Calculated properties

r2SCAN predicts that InAl$_3$PAs$_3$ [#156] has a lattice constant a of 4.037 Å, a lattice constant c of 13.34 Å, a density of 3.982 g/cm³ and a mean distance to the nearest neighbour of 2.466 Å.

HSE06 predicts that InS [#58] has a lattice constant a of 4.896 Å, a lattice constant b of 10.55 Å, a lattice constant c of 3.952 Å, a density of 4.779 g/cm³, a mean distance to the nearest neighbour of 2.517 Å and a shortest distance from In to its first shell of neighbours of 2.517 Å. When InS (Pnnm) is measured, a = 4.451, b = 10.65, c = 3.946 Å (orthorhombic, single crystal, 275 K, single-crystal X-ray diffraction, on the paper's own axes) and the density is 5.18 g/cm³.

HSE06 gives Cu$_4$In$_2$Al$_2$S$_6$TeSe [#1] (P = 1.5 GPa) a lattice constant a of 6.710 Å, a lattice constant b of 6.771 Å, a lattice constant c of 7.806 Å, a density of 4.638 g/cm³, a mean distance to the nearest neighbour of 2.327 Å and a shortest distance from S to its first shell of neighbours of 2.255 Å.

r2SCAN gives MgLaNO [Pca21] a lattice constant a of 5.738 Å, a lattice constant b of 8.110 Å, a lattice constant c of 5.383 Å, a density of 5.124 g/cm³ and a mean distance to the nearest neighbour of 2.114 Å.

r2SCAN gives MoCo$_3$Si$_4$ [#146] ((0001) plane strained biaxially by -1%) a lattice constant a of 6.312 Å, a lattice constant c of 8.081 Å, a density of 6.880 g/cm³, a mean distance to the nearest neighbour of 2.301 Å, a shortest distance from Co to its first shell of neighbours of 2.283 Å and a longest distance from Co to its first shell of neighbours of 2.883 Å.

r2SCAN gives potarite (PdHg) [#123] a lattice constant a of 3.056 Å, a lattice constant c of 3.781 Å, a density of 14.44 g/cm³, a mean distance to the nearest neighbour of 2.871 Å, a shortest distance from Hg to its first shell of neighbours of 2.871 Å and a longest distance from Hg to its first shell of neighbours of 3.056 Å. As measured, it has a = 3.026, c = 3.702 Å (X-ray diffraction) and a density of 15.09 g/cm³ (potarite, calculated from cell, X-ray).

HSE06 gives BaCaCdSb2 [Cmc21] (+2% uniaxial strain along [100]) a lattice constant a of 4.853 Å, a lattice constant b of 18.64 Å, a lattice constant c of 7.449 Å, a density of 5.256 g/cm³, a mean distance to the nearest neighbour of 3.087 Å and a shortest distance from Ca to its first shell of neighbours of 3.180 Å.

r2SCAN gives Ti4Ag3 [I4/mmm] a lattice constant a of 2.917 Å, a lattice constant c of 28.20 Å, a density of 7.130 g/cm³ and a mean distance to the nearest neighbour of 2.845 Å.